Task: estimate the r2SCAN+rVV10 result for Se$_{3}$Sr$_{4}$ (#166).
Answer: interlayer sliding barrier 3.76 meV Å⁻² and interlayer slip barrier (harder-to-shear interface if there are two) 3.76 meV Å⁻²

Q: What does r2SCAN+rVV10 give for Ag2HgGeSeS3 (P1)?
A: The V/N is 23 Å^3/atom.

Task: estimate the DFT-LDA result for BHf$_{3}$N$_{2}$ (#71).
Answer: formation energy from the elements -1.7 eV/atom

Task: estimate the r2SCAN meta-GGA result for a neutral vacancy on the Al sublattice in AlC$_{2}$Hf$_{3}$ MAX phase (#194).
Answer: change in net magnetic moment per vacancy 0.00 Bohr magnetons

Q: What does HSE06 hybrid DFT give for Sc2GeTe4 (R-3m)?
A: The calculated band gap is 1.2 eV.

Q: What does r2SCAN+rVV10 give for Bi$_{7}$Ge$_{8}$TaTe$_{20}$ (#8)?
A: The incompressibility is 31 GPa.

Task: estimate the r2SCAN+rVV10 result for Ce$_{2}$InO$_{2}$ (#139).
Answer: net magnetization 0.0 μB/atom

Task: estimate the PBE0 result for Lu8Y7FeO16(O2)8 (Cm) (remark: the magnetic order is undecided).
Answer: largest atom-resolved magnetic moment 4.02 Bohr magnetons and magnetic polarization J 0.10 T

Task: estimate the HSE06 hybrid DFT result for In$_{7}$O$_{32}$TiV$_{8}$ (#12) (remark: the magnetic order is undecided).
Answer: net magnetization 0.0 μB/atom

Task: estimate the r2SCAN+rVV10 result for Cd$_{4}$HgTe$_{5}$ (#82).
Answer: V/N 35 Å^3/atom

Q: What does DFT (PBEsol) give for TcZn8Si7Sb16 (No. 82)?
A: The incompressibility is 57 GPa.

Q: What does r2SCAN+U, at the ground state's structure give for Cs$_{3}$F$_{7}$Sr$_{2}$ (#139)?
A: The estimated energy of the trivalent cerium 5d state below the bottom of the conduction band is 0.77 eV.

Experiment gives TaS2 (P63/mmc) a formation enthalpy of -354 kJ/mol (powder, Kubaschewski's thermochemical tables).
Task: estimate the rev-vdW-DF2 result for 2H-TaS2 (P63/mmc).
Answer: formation energy from the elements -1.1 eV/atom

Task: estimate the r2SCAN meta-GGA result for W3I7 (P21/c).
Answer: shear modulus 3 GPa and Young's modulus (Y) 8 GPa

Q: What does r2SCAN, against HSE06's band edges give for Cu at the Zn position in Mo$_{2}$O$_{7}$Zn (#4)?
A: The depth of the donor charge transition level from the CBM is 3.66 eV, the E$_{A}$ − E$_{V}$ is 3.47 eV and the depth ΔE of the deepest defect level from the closer of E$_{c}$ and E$_{v}$ is 1.38 eV.

Task: estimate the the study of doping limits (r2SCAN+rVV10, against HSE06's band edges) result for In$_{2}$MgSe$_{4}$ (#166).
Answer: n-type doping limit below the CBM -0.387 eV and p-type Fermi-level pinning energy above the valence-band maximum 0.88 eV

Q: What does RPBE give for the (001) surface of LaRhIn5 (P4/mmm) (remark: on the LaIn side of (001), next to In and La)?
A: The RPBE energy barrier for N$_{2}$ dissociation from the molecularly adsorbed state is 1.71 eV, the RPBE activation energy for N$_{2}$ dissociation from the gas phase is 1.51 eV, the final-state energy E$_{FS}$ for N$_{2}$ dissociation (adjacent fragments, RPBE) is 0.36 eV and the DFT-RPBE transition state energy for dissociative chemisorption of N$_{2}$ is 1.51 eV.

Task: estimate the r2SCANh result for Ga$_{31}$O$_{48}$Tl (#1).
Answer: calculated band gap 3.7 eV

Task: estimate the RPBE result for MnNi$_{5}$(1 3 1) surface (#65).
Answer: oxygen adsorption energy calculated with the RPBE functional -0.052 eV

Task: estimate the r2SCAN meta-GGA result for Sc2Rh3Ga (P-3m1).
Answer: formation energy from the elements -1.0 eV/atom

Q: What does r2SCAN meta-GGA give for pyrite-type MgO$_{2}$?
A: The net magnetization is 0.0 μB/atom.

Q: What does HSE06 hybrid DFT give for Cu$_{2}$GeHgSSe$_{3}$ (#8)?
A: The calculated minimum direct band gap is 0.65 eV.

Task: estimate the r2SCAN meta-GGA result for a neutral vacancy on the Co sublattice in Co$_{8}$Fe$_{4}$Ga$_{3}$Si (#166) (Co-rich).
Answer: E$_{f}$ 1.4 eV

Experiment gives Ba2CoCu2O2S2 (I4/mmm) an ordered moment of 4.5 μB (for Co, 5 K, powder neutron diffraction).
Task: estimate the r2SCAN meta-GGA result for Ba$_{2}$CoCu$_{2}$O$_{2}$S$_{2}$ (#139).
Answer: largest atom-resolved magnetic moment 2.38 Bohr magnetons and magnetic polarization J 0.00 T

Q: What does r2SCAN+U give for O3-CrNaO$_{2}$ (#166) (gap: own, wavelength: 589, thickness: 500)?
A: The calculated blueshift of the optical absorption onset from the electronic band gap is 0.30 eV, the calculated Kane parameter E$_{p}$ for the transition across the lowest direct bandgap is 0.02 eV, the RI at 589 nm is 2.14 and the birefringence value (Δn) at λ = 589 nm is 0.222.

Task: estimate the r2SCAN meta-GGA result for a neutral O vacancy in Gd2Mo4O15 (P-1).
Answer: change in net magnetic moment per vacancy 0.00 Bohr magnetons

Q: What does r2SCAN meta-GGA give for Ba$_{12}$O$_{19}$V$_{4}$ (#12)?
A: The shear modulus is 35 GPa and the Young's modulus (Y) is 92 GPa.

Q: What does r2SCAN meta-GGA give for AsNbO$_{8}$Pr$_{2}$ (#119)?
A: The volumetric mass density is 5.18 g/cm^3 and the energy above the lowest-energy combination of other phases is 48 meV/atom.

Task: estimate the HSE06 hybrid DFT result for Ga$_{2}$O$_{4}$V (#74).
Answer: V/N 10 Å^3/atom

Task: estimate the r2SCAN meta-GGA result for Ba2Mg6Si3 (P-62m).
Answer: net magnetization 0.0 μB/atom

Task: estimate the r2SCAN meta-GGA result for CaGeZn (#194).
Answer: V/N 22 Å^3/atom

Experiment gives AsIn (F-43m) a band gap of 0.36 eV (cubic, 300 K).
Task: estimate the r2SCANh result for cubic AsIn (#216).
Answer: calculated band gap 0.5 eV